Computed values

formula & space group & case & functional & remark & result & experimental value \\
\hline
Al₂GeSe & I4̄2d & (101) surface & r²SCAN+rVV10 & may be polar & surface energy γ 1.00 J/m^2 & - \\
AlCu & P2/m & - & r2SCAN meta-GGA & - & E_form -0.19 eV per atom & AlCu (η2, C2/m): formation enthalpy = -39.9 kJ/mol, or -0.207 eV/atom \\
neodymium(III) selenide (Nd₂Se₃) & Fddd & - & r2SCAN meta-GGA & - & average volume per atom 32.6 Å^3/atom & - \\
Al₂AuRh & Cmme & - & r2SCAN meta-GGA & - & net magnetization 0.00 Bohr magnetons per atom & - \\
antiperovskite Ba3SnO & Pm-3m & - & r²SCAN+rVV10 & - & bulk modulus B 43 GPa & - \\
Be₈Mg₃PbTe₁₂ & P1 & - & HSEsol & - & average volume per atom 25.7 Å^3/atom & - \\
La6ThUO8Te5 & I4mm & - & r2SCAN meta-GGA & - & D_calc 7.40 g cm⁻³; E_compound − E_competing phases 37 meV/atom; crystal binding energy relative to isolated atoms 6.40 eV per atom; D(EF) 0.02 per eV per atom & - \\
TiSi₂O₆ & C2/c & Ta(Ti) defect & the study of a defect (r²SCAN, against HSE06's band edges, with one trapped carrier's self-interaction removed) & - & mid-gap defect formation energy in the most favourable chemical-potential limit -0.96 eV & - \\
Co₂LaAs₂ & I4/mmm & - & r2SCAN meta-GGA & - & average volume per atom 17.3 Å^3/atom & volume = 17.21 Å³/atom (298 K, diffraction) \\
Y₂Ba₃O₆ & Cmce & - & r2SCAN meta-GGA & - & average volume per atom 18.7 Å^3/atom & - \\
Zn₅MgO₆ & Cm & - & HSE06 hybrid DFT & - & net magnetization 0.00 Bohr magnetons per atom & - \\
CrSn₂O₁₂P₂ & P2₁/c & - & r²SCAN+rVV10 & - & shear modulus 44 GPa; modulus of elasticity in tension 104 GPa & - \\